- NiCuZn2 [Pmmn, no. 59]: r2SCAN volume per atom 12.0 Å³/atom
- C10H12Ag2N2O6S8 [P21/c, no. 14]: r²SCAN+rVV10 volume per atom 12.4 Å³/atom; vs experiment: volume 13.14 Å³/atom (293 K, diffraction)
- SrAu4Sb [F-43m, no. 216]: r2SCAN volume per atom 21.7 Å³/atom
- CaB12Cl12 [C2/c, no. 15]: r²SCAN+rVV10 volume per atom 19.8 Å³/atom
- Na2MgRhF8 [Cmmm]: r2SCAN volume per atom 13.1 Å³/atom
- CaPt4In [F-43m, no. 216]: r2SCAN volume per atom 18.2 Å³/atom
- V2CS [P63/mmc, no. 194]: r2SCAN volume per atom 11.3 Å³/atom
- NaLi2PuCl8 [P-1]: r²SCAN+rVV10 volume per atom 25.2 Å³/atom
- Ag6Zn2Ga3 [R-3m, no. 166]: r2SCAN volume per atom 16.6 Å³/atom
- HgCd(CO3)2 [C2/c, no. 15]: r2SCAN volume per atom 12.1 Å³/atom
- K4HgBi2 [R-3m]: r²SCAN+rVV10 volume per atom 45.4 Å³/atom
- ScPdPtZn [F-43m, no. 216]: r2SCAN volume per atom 15.8 Å³/atom